Calculated properties

crystal  space group  case  theory  remark  result  experiment
Cs2Ba4Sc20Hf2Ge6N17  I4/mmm  -  DFT (PBEsol)  -  net magnetization 0.0 Bohr magnetons per atom  -
BaGeF6  R-3  -  evGW0 from r2SCAN  -  smallest direct gap from eigenvalue self-consistent GW0 11.94 eV  -
GaAl3O6  R-3c  -  PBE0  -  theoretical energy band gap 7.7 eV  GaAl3O6 (alloy, R-3c): band gap 7.88 eV (film, XPS energy-loss onset)
CaGa2O4  Pna21  -  r2SCAN meta-GGA  -  V/N 13 A^3/atom  volume 12.69 Å³/atom (diffraction)
Ca7MnHf6N14  R-3  neutral N-site vacancy, μ_N at the N-rich limit  r2SCAN meta-GGA  -  formation energy 2.3 eV  -
Li2Ni12As7  P-6  -  r2SCAN+rVV10  -  formation energy from the elements -0.4 eV/atom  -
PbSnO3  Ima2  -  r2SCAN meta-GGA  -  net magnetization 0.0 Bohr magnetons per atom  -
TlLaSe2  R-3m  -  r2SCAN+rVV10  -  shear modulus 21 GPa; Young modulus 55 GPa  -
YB2C2  Pbam  (001) slab  r2SCAN meta-GGA  -  specific surface energy 1.8 J/m²  -
GaSbSe  Pbam  -  r2SCAN+D4  -  bulk modulus B0 21 GPa  -
Bi2In4S9  P21/m  -  r2SCAN meta-GGA  -  optical dielectric constant calculated with r2SCAN 8.12  -
BiAuTe3Cl  P-3m1  -  r2SCAN+D4  -  net magnetization 0.0 Bohr magnetons per atom  -
Ba5Sr3Ca8Si8  Pm  -  r2SCAN+rVV10  -  shear modulus 23 GPa; Young modulus 56 GPa  -
PbO2  Pa-3  -  r2SCAN meta-GGA  -  net magnetization 0.0 Bohr magnetons per atom  -
BiO2  C2/c  (110) slab  r2SCAN meta-GGA  -  specific surface energy 0.7 J/m²  -
MgIn2SnSb4  P-42m  -  r2SCAN+rVV10  -  formation energy from the elements -0.2 eV/atom  -
Na9O3(PO4)  P-4m2  (110) slab  DFT (PBEsol)  perhaps lowered by a distortion  specific surface energy 0.1 J/m²  -
YbPtInGa  Pnma  -  r2SCAN meta-GGA  -  shear modulus 36 GPa; Young modulus 94 GPa  -
VRu6Ir2  Cmcm  (010) slab  r2SCAN meta-GGA  -  specific surface energy 3.0 J/m²  -
rhombohedral Y2Fe17  -  -  r2SCAN meta-GGA  -  net magnetization 2.3 Bohr magnetons per atom  saturation moment per atom 1.79 μB (Th2Zn17 type)
Mn40Fe15P  P1  -  r2SCAN meta-GGA  -  formation energy from the elements 0.1 eV/atom  -
LaGdAl2O6  R32  -  r2SCAN meta-GGA  -  V/N 11 A^3/atom  -
Ca3Ta4O13  R3m  -  HSE06 hybrid DFT  -  V/N 14 A^3/atom  -
Ca7Ge2S6  R-3m  -  r2SCAN+rVV10  -  theoretical energy band gap 0.7 eV  -